Simulation summary

r2SCAN0 predicts that MnGa4 (Im-3m) has a volume of 18.1 Å³ per atom.
PBEsol, at 300 K with vibrations, on the crystal relaxed again in that gives perovskite KZnF3 (Pm-3m) a volume of 13.6 Å³ per atom. Measurements on KZnF3 (Pm-3m) find a volume of 13.29 Å³/atom (diffraction).
r2SCAN0 predicts that HoPO4 (I41/amd) has a volume of 11.6 Å³ per atom. In experiments on HoPO4 (I41/amd), the volume is 11.86 Å³/atom (diffraction).
HSEsol predicts that Nd2Zr2O7 (Fd-3m) has a volume of 13.6 Å³ per atom. Experiment gives Nd2Zr2O7 (Fd-3m) a volume of 13.86 Å³/atom (diffraction).
RPBE predicts that BiCdO2Cl (P21/m) (remark: it relaxed far from the starting structure) has a volume of 22.9 Å³ per atom. As measured, it has a volume of 18.65 Å³/atom (293 K, diffraction).
revPBE+D3 gives alpha-MnS (Fm-3m) (remark: D3 may have made this false) a volume of 15.9 Å³ per atom. Measurements on it find a volume of 17.82 Å³/atom (diffraction).
AM05 predicts that LBO (LiB3O5) (Pna21) has a volume of 9.1 Å³ per atom. As measured, LiB3O5 (Pna21) has a volume of 9.06 Å³/atom (298 K, diffraction).
optB86b-vdW gives C-type La2O3 a volume of 18.2 Å³ per atom. Measurements on it find a volume of 18.62 Å³/atom (diffraction).
optB88-vdW predicts that 1T-SnSe2 (P-3m1) has a volume of 26.8 Å³ per atom. Experimentally, it has a volume of 25.74 Å³/atom (diffraction).
DFT (PBEsol) gives MAX-phase Ti2GaN a volume of 12.7 Å³ per atom.
optB88-vdW predicts that PbFeO(BO3) (Pnma) has a volume of 12.4 Å³ per atom. Experimentally, it has a volume of 12.39 Å³/atom (293 K, diffraction).
r2SCANh predicts that YbIn3 (Pm-3m) has a volume of 24.6 Å³ per atom. In experiments on it, the volume is 24.51 Å³/atom (diffraction).
DFT (PBE) gives X2 phase Y2SiO5 a volume of 13.8 Å³ per atom. Measurements on it find a volume of 13.83 Å³/atom (diffraction).
r2SCAN+rVV10 gives matlockite-type PbBrF a volume of 21.9 Å³ per atom. Experimentally, PbBrF (P4/nmm) has a volume of 22.10 Å³/atom (diffraction).
B3LYP predicts that cubic Laves phase LaAl2 has a volume of 23.3 Å³ per atom.
RPBE predicts that GdAg2 (I4/mmm) has a volume of 23.4 Å³ per atom. Experimentally, it has a volume of 21.84 Å³/atom (diffraction).